Calculated properties

Calculations on AgAl (Pmmn) (under -1.2% of biaxial strain in the (010) plane) with GGA-PBE yield a density of states within about 0.4 eV of the Fermi energy of 0.275 states/eV per atom. With RPBE, we obtain for normal spinel Mg<sub>2</sub>O<sub>4</sub>Sn (remark: doubtful: it includes the strain energy of another functional's geometry) a heat of formation of -2.07 eV per atom. With PW91, we obtain for a Fe dopant on a Co site (FeCo) in BrCo<sub>2</sub>P (P-6m2, no. 187) (25% Fe-doped) a density of states within about 0.4 eV of the Fermi energy of 0.868 states/eV per atom, a spin polarisation near the Fermi level of -22.86 %, a net spin magnetization integrated over the cell of 2.122 μB and a maximum site-projected spin moment of 2.248 μB. Calculations on a (11-20) slab of GaInO<sub>3</sub> (R3c, no. 161) (10.5-Å-thick slab) with GGA-PBEsol yield a surface energy per unit area of 1.28 J/m2. Measurements on In0.5Ga0.5N (alloy, wurtzite, P63mc) find a band gap of 1.75 eV (film, 295 K, optical absorption). Calculations on the (100) surface of InGaN2 (Pmn21) (10.0 Å film) with HSE06@PBE yield a calculated E<sub>gap</sub> of 1.82 eV. With PBE+D3(BJ), we obtain for Br on a lattice site (BrSe) in Se (P3<sub>1</sub>21, no. 152) (1 out of 27) a cell parameter a of 4.045 Å, a c-axis lattice parameter of 5.208 Å, an average nearest-neighbor distance at the 2-coordinate dopant site of 2.693 Å and a relative change in volume per atom of 0.489 %. Calculations on AlBGa<sub>2</sub>N<sub>2</sub>P<sub>2</sub> (Pm, no. 6) with r²SCAN (remark: doubtful) yield an electron band mass of 0.36 mₑ. Calculations on the (11-20) surface of MoP (P-6m2) (9.6 Å film) with GGA-PBE yield a workfunction of 4.68 eV. Calculations on a Cu dopant on a Pt site (CuPt) in C<sub>2</sub>Cs<sub>2</sub>Pt (P-3m1, no. 164) (1 out of 6) with SevenNet-0 (machine-learned potential) yield a substitution energy E<sub>sub</sub> of 0.83 eV. With GGA-PBEsol, we obtain for KO<sub>8</sub>Rb<sub>2</sub>Ta (I-42m, no. 121) a cell parameter a of 7.002 Å and a c-axis lattice parameter of 7.780 Å. With HSE, we obtain for an atomically thin sheet of HfS<sub>10</sub>Sn<sub>4</sub> (C2/m, no. 12) (2-layer stack) (remark: doubtful: the k-mesh, or the interpolation on it, may be too coarse) an E<sub>vac</sub> − E<sub>CBM</sub> of 5.34 eV. As measured, bulk ZnF2 (P42/mnm) has a band gap of 7.0 eV. Calculations on the (110) surface of rutile ZnF2 (P42/mnm) (6.7 Å film) with GGA-PBEsol yield a calculated E<sub>gap</sub> of 3.31 eV. With r²SCAN, we obtain for a neutral O vacancy in MnHfO3 (R3c) (40-atom cell) a net spin magnetization integrated over the cell of 0.000 μB and a maximum site-projected spin moment of 3.991 μB. With SevenNet-0 (machine-learned potential), we obtain for CaSSrTe (R3m, no. 160) a volume of 30.4 Å³ per atom. When bulk O2Si (quartz, P3121) is measured, the band gap is 9.0 eV (approximate). With HSE06@PBE, we obtain for a (0001) slab of alpha-quartz O<sub>2</sub>Si (7.3-Å-thick slab) a calculated E<sub>gap</sub> of 5.53 eV. Calculations on an As dopant on a Se site (AsSe) (site 2 of 3) in SSe<sub>3</sub>W<sub>2</sub> (P3m1, no. 156) (1 out of 12) with LAK (remark: doubtful: it includes the strain energy of another functional's geometry) yield a substitution energy E<sub>sub</sub> of 1.45 eV. Calculations on a (010) slab of CoNi<sub>3</sub>Si<sub>2</sub> (P2<sub>1</sub>/m, no. 11) (3.7-Å-thick slab) with GGA-PBEsol yield a surface energy per unit area of 2.38 J/m2. With rVV10, we obtain for 6R-CaSi<sub>2</sub> a density of states within about 0.4 eV of the Fermi energy of 0.176 states/eV per atom. With GGA-PBE, we obtain for the (10-10) surface of delta′-NbN (P63/mmc) (5.1 Å film) a density of states within about 0.2 eV of the Fermi energy of 0.766 states/eV per atom. Calculations on a Pb dopant on a Sb site (PbSb) (site 1 of 2) in GeS<sub>4</sub>Sb<sub>2</sub> (R3m, no. 160) (1 out of 8) with LAK (remark: doubtful: it includes the strain energy of another functional's geometry) yield a substitution energy E<sub>sub</sub> of -0.94 eV. Calculations on a (110) slab of cubic AlP (11.7-Å-thick slab) with PET-MAD-S 1.6 (machine-learned potential) yield a surface energy per unit area of 0.98 J/m2. Calculations on Hf<sub>2</sub>S<sub>5</sub>Se<sub>3</sub>Sn<sub>2</sub> (Cm, no. 8) with PBE+D3(BJ) yield a mean nearest-neighbour (NN) distance of tin for a coordination number of 6 of 2.652 Å and a mean nearest-neighbour (NN) distance of hafnium for a coordination number of 6 of 2.593 Å. When Cu (fcc, Fm-3m) is measured, the vacancy formation energy is 1.24 eV (monovacancy, positron annihilation). Calculations on a neutral monovacancy (VCu) in face-centered cubic Cu (27-atom simulation cell, with respect to the elemental phases) with GGA-PBE yield a formation energy of 0.95 eV. With DFT-LDA, we obtain for CoPtSi2 (Pmc21) a density of states within about 0.4 eV of the Fermi energy of 0.248 states/eV per atom.